Within SevenNet-l3i5 (machine-learned potential), ScAgCd2 (Fm-3m) is found to have a K0 of 69 GPa.

Within HISS, the zirconium cobalt nickel silicide ZrCoNiSi2 (I-4m2, no. 119) (+1% axial strain in the [001] direction) is found to have a magnetic moment of 0.3 μB/atom.

intermetallic NiCuSn4 (P4/mmm, no. 123) (under +2.4% shear between [110] and [001]) was studied in SevenNet-0 (machine-learned potential) (remark: without LO-TO splitting), where its highest phonon wavenumber at q = 0 (without LO–TO splitting) equals 136 1/cm.

intermetallic SrMg2Bi2 (I4/mmm, no. 139) (biaxially strained by +2% in the (001) plane) was studied in r2SCAN, where its cell volume per atom equals 32 Å^3/atom.

C15 NbCr2 (Fd-3m) (-1.6% uniaxial strain along [001]) was studied in AM05, where its cell volume per atom equals 13 Å^3/atom. In the lab, unstrained NbCr2 (Fd-3m) shows a volume of 14.13 Å³/atom (diffraction).

Within PBEsol, the tungsten tantalum carbide W2Ta2C3 (C2/m, no. 12) is found to have a calculated band gap Eg of 0.0 eV.

Within r2SCAN, the scandium telluride Sc2Te3 (R-3, no. 148) is found to have a ΔHf of -1.5 eV per atom.

Within HSE06, ordered Rb2S0.5Te0.5 (R-3m, no. 166) is found to have a ΔHf of -1.1 eV per atom.

Within PET-MAD-S 1.6 (machine-learned potential), Sn2C9Si (P3m1) is found to have a cell volume per atom of 10 Å^3/atom.

Within PET-OMAD-S (machine-learned potential), ordered Sr0.5Ca0.5S (R-3m, no. 166) is found to have a K0 of 56 GPa.

Within mBEEF, BaBe2P2 (I4/mmm) is found to have a ΔHf of -0.8 eV per atom.

Within LDA, ordered In0.6Ga0.2Al0.2N (R3m, no. 160) is found to have a cell volume per atom of 13 Å^3/atom.

PdAl2 (Fm-3m) (+6.75% shear strain between [110] and [001]) was studied in PET-MAD-S 1.6 (machine-learned potential) (remark: without LO-TO splitting), where its highest phonon wavenumber at q = 0 (without LO–TO splitting) equals 279 1/cm.

1T-TaTe2 (P-3m1, no. 164) was studied in vdW-DF-C09, where its cell volume per atom equals 26 Å^3/atom. As measured, TaTe2 (C2/m) has a volume of 26.32 Å³/atom (diffraction).

Within LC-ωPBE, the barium lanthanum niobium oxide Ba2LaNbO6 (C2/m, no. 12) (-2% axial strain in the [100] direction) is found to have a calculated band gap Eg of 10.1 eV.

Within optB88-vdW, NbTiCN (P2_1/m, no. 11) (remark: doubtful: it includes the strain energy of another functional's geometry) is found to have a ΔHf of -1.4 eV per atom.